At the PBEsol level, PdAgSn2 in P-3m1 shows a volume of 21.0 Å³ per atom.

According to BEEF-vdW, VPd2Cu in Cmmm has a volume of 14.3 Å³ per atom.

At the r2SCAN+SOC level, Zr3RuZn2 in P4/mmm shows a volume of 18.0 Å³ per atom.

According to PBEsol, Sc6PtSe2 in P-62m has a volume of 19.5 Å³ per atom.

According to r2SCAN, RuIr in P-6m2 has a volume of 13.9 Å³ per atom.

According to r2SCAN, V4Mo3 in R-3m has a volume of 14.2 Å³ per atom.

At the PBEsol level, Ag4In4TeSe7 in P1 shows a volume of 28.1 Å³ per atom.

At the AM05 level, BaSnSO2 in P4/mmm shows a volume of 18.2 Å³ per atom.

At the PBEsol level, AgSbTe2 in C2/m shows a volume of 27.0 Å³ per atom. Measurements on AgSbTe2 (P4/mmm) find a volume of 27.91 Å³/atom (293 K, diffraction).

At the r2SCAN level, CrMoRu6 in P-6m2 shows a volume of 13.5 Å³ per atom.

At the PBEsol level, CaPdAs in Amm2 shows a volume of 20.8 Å³ per atom.

At the r2SCAN level, Ta2Pt in I4/mcm shows a volume of 17.6 Å³ per atom.

According to r2SCAN, YTaN2O in Pmc21 has a volume of 12.3 Å³ per atom.

At the HSE06+D3(BJ) level, PtTeSe2S2 in P1 shows a volume of 21.6 Å³ per atom.

According to HSE06, Ti3SnC in Pm-3m has a volume of 14.9 Å³ per atom.

At the PET-OMat-S (machine-learned potential) level, Mg2B in P-3m1 shows a volume of 15.9 Å³ per atom.